Simulation summary

With SG4, we obtain for monoclinic ordered Ba₀.₅Ca₀.₅Rh₂In [No. 10] a N(E) within ~0.2 eV of E_F of 0.766 states/eV per atom.
With r²SCAN, we obtain for tetragonal VPd₆In [No. 123] (at a pressure of 2.5 GPa) a N(E) within ~0.2 eV of E_F of 0.608 states/eV per atom, a degree of spin polarisation around E_F of 38.77 % and a largest local spin magnetic moment μ_spin of 1.472 Bohr magnetons.
Calculations on orthorhombic MgZrPt₄Ga₂ [No. 38] ((001) biaxial strain, ε = +3%) with SCAN+rVV10 yield a N(E) within ~0.2 eV of E_F of 0.347 states/eV per atom.
Calculations on ferruccite (sodium borofluoride) with PBEsol yield a computed direct band gap of 8.233 eV.
Calculations on monoclinic Au₃AgSn₃ [No. 8] with PET-OMat-S (machine-learned potential) yield an isotropic shear modulus μ (Hill approximation) of 13.34 GPa, a Young's modulus (Voigt–Reuss–Hill average) of 37.69 GPa, a ν_H of 0.413, a polycrystalline longitudinal sound velocity of 2.867 km/s, a speed of sound (shear waves, polycrystal) of 1.103 km/s and an elastic-constant Debye temperature T_D of 131.3 K.
With HSE06, we obtain for SrTiV2O8 [P-3m1] (+3.6% biaxial strain in the (11-20) plane) an a-axis lattice constant of 5.604 Å, a lattice parameter c of 6.971 Å, a volumetric mass density of 3.302 g/cm3, a mean distance to the closest neighbouring atom of 1.793 Å, a min. V–1NN distance of 1.629 Å and a largest V–ligand distance in the first coordination shell of 1.745 Å.
Calculations on monoclinic C₄H₂N₁₀O₇ [No. 7] (at a pressure of 3 GPa) with r²SCAN+D3(BJ) (remark: doubtful) yield an average electron effective mass of 4.54 mₑ.
With LDA, we obtain for monoclinic ordered CdS₀.₄Se₀.₄Te₀.₂ [No. 12] a computed electronic band gap of 0.00 eV.
Calculations on cubic ordered Si₀.₅Sn₀.₅ [No. 216] (+1.5% biaxial strain in (111), no Poisson relaxation) with PBEsol yield a strain energy of 5.413 meV per atom and a mean in-plane stress σ_∥ (positive = tensile) of 2.171 GPa.
Calculations on orthorhombic Mg₂ZrTaN₄ [No. 74] (Imma ordering, 62% unlike pairs) with PET-OMat-S (machine-learned potential) yield a volume per atom of 10.9 Å³/atom.
With RPA@r²SCAN, we obtain for PbFBr [Cmcm] (started as Cmcm) a ΔH_f of -1.75 eV atom⁻¹.
With PET-OMAD-S (machine-learned potential), we obtain for CaSi2 [P4332] (on the lattice of SrSi2) (remark: without LO-TO splitting) a highest phonon wavenumber at q = 0 (without LO–TO splitting) of 407 1/cm. As measured, unstrained CaSi2 (layered Zintl phase, R-3m) has a highest zone-centre phonon of 415 cm⁻¹ (powder, Raman spectroscopy).
With r²SCAN, we obtain for tetragonal YAg₂Ga₂ [No. 139] (at a pressure of 7.5 GPa) an a-axis lattice constant of 4.156 Å, a lattice parameter c of 10.55 Å, a volumetric mass density of 8.094 g/cm3, a mean distance to the closest neighbouring atom of 2.583 Å, a min. Ag–1NN distance of 2.547 Å and a largest Ag–ligand distance in the first coordination shell of 2.547 Å.
With PBEsol+DMFT, we obtain for triclinic Ca₂MnN₃ [No. 2] a computed electronic band gap of 0.00 eV.
Calculations on monoclinic WCo₂ [No. 12] (at a pressure of 12 GPa) with r²SCAN yield a largest W–ligand distance in the first coordination shell of 2.745 Å and a ΔV/V of -3.601 %.
Calculations on trigonal SnPtS₄ [No. 156] ((0001) biaxial strain, ε = -2%) with B3LYP yield a computed electronic band gap of 2.00 eV.